ordered Ge0.25Si0.75O2 (C2)
functional: LDA
volume per atom: 12.9 Å3/atom

Y2ScAlO6 (P-6m2), biaxial ε∥ = +1%, (0001) plane
functional: r2SCAN
volume per atom: 12.8 Å3/atom

TiCoCu (Imma)
functional: PET-OMat-S (machine-learned potential)
volume per atom: 12.9 Å3/atom

ordered W0.5Mo0.5N (P-3m1)
functional: PET-OMAD-S (machine-learned potential)
volume per atom: 9.9 Å3/atom

B2 ZrRu (Pm-3m)
functional: PBE
volume per atom: 17.5 Å3/atom
experiment: volume 17.21 Å³/atom (diffraction)

Nb6PbSn (Pm-3)
functional: PBE
volume per atom: 19.1 Å3/atom

ordered Hf0.75Zr0.25O2 (P-4m2), biaxial ε∥ = +1.6%, (110) plane
functional: PET-OMat-S (machine-learned potential)
volume per atom: 11.6 Å3/atom

ZrSnSe4 (C2/m), ε_[001] = -1%, uniaxial
functional: LDA
volume per atom: 24.1 Å3/atom

TlVO3 (R3m)
functional: PBE
volume per atom: 14.2 Å3/atom

MgBi2TiO6 (R-3)
functional: vdW-DF
volume per atom: 13.1 Å3/atom

TiWN2 (P-6m2)
functional: r2SCAN
volume per atom: 9.9 Å3/atom

PtPdSi2 (Pmn21), ε_[100] = +1%, uniaxial
functional: MACE-MPA-0 (machine-learned potential)
volume per atom: 15.0 Å3/atom

PdCuPtSn (F-43m), P = 5 GPa
functional: PBEsol
volume per atom: 14.9 Å3/atom

CuAu-I Ga0.5Al0.5As
functional: PBE+D3
volume per atom: 23.3 Å3/atom

Pd2NBr (P42)
functional: PET-MAD-S 1.6 (machine-learned potential)
volume per atom: 20.2 Å3/atom

perovskite RbMnF3 (Pm-3m), -4.5% biaxial strain in the (001) plane
functional: PET-OMat-S+D3(BJ) (machine-learned potential)
volume per atom: 14.9 Å3/atom

In2GaAlO6 (P-6m2), +2% uniaxial strain along [0001]
functional: PBE
volume per atom: 11.7 Å3/atom

HfSnO4 (Cmmm)
functional: PBE
volume per atom: 12.7 Å3/atom

cubic ZrO2 (Fm-3m), P = 1.5 GPa
functional: rigid-ion Morse (force field)
volume per atom: 11.0 Å3/atom
experiment: ZrO2 (Fm-3m) at ambient pressure: volume 10.99 Å³/atom (diffraction)

RuTaO4 (Cmmm), P = 15 GPa
functional: SevenNet-0 (machine-learned potential)
volume per atom: 10.8 Å3/atom

YTaBr2Cl6 (P1), ε_[001] = -0.5%, uniaxial
functional: PBE+D3(BJ)
volume per atom: 29.3 Å3/atom

Nb2Cr2CN (P4mm)
functional: PBEsol
volume per atom: 11.1 Å3/atom

HfNbC2 (P4/mmm), biaxial ε∥ = +0.8%, (100) plane
functional: r2SCAN
volume per atom: 11.9 Å3/atom

In2Bi2Te3 (R-3m)
functional: PBE+D3(BJ)
volume per atom: 31.2 Å3/atom

Sn2Ge3Si3 (Pm), +1.2% biaxial strain in the (001) plane
functional: PBE
volume per atom: 25.8 Å3/atom

lonsdaleite (C), P = 4 GPa
functional: PET-MAD-S 1.6+D3(BJ) (machine-learned potential)
volume per atom: 5.6 Å3/atom
experiment: C (P63/mmc) at ambient pressure: volume 5.66 Å³/atom (diffraction)

Cd3Se2Te (P3m1), biaxial ε∥ = +1%, (0001) plane
functional: bond-order (force field)
volume per atom: 29.9 Å3/atom

CdZn2O3 (Cm)
functional: PBE
volume per atom: 13.7 Å3/atom

B2 CoTi (Pm-3m)
functional: r2SCAN+rVV10
volume per atom: 13.2 Å3/atom

MgNiFe4O8 (R3m)
functional: MACE-MPA-0 (machine-learned potential)
volume per atom: 11.2 Å3/atom

Sc6FeTe2 (P-62m)
functional: LDA
volume per atom: 20.2 Å3/atom

MgHg3O4 (P3m1)
functional: BLYP
volume per atom: 17.5 Å3/atom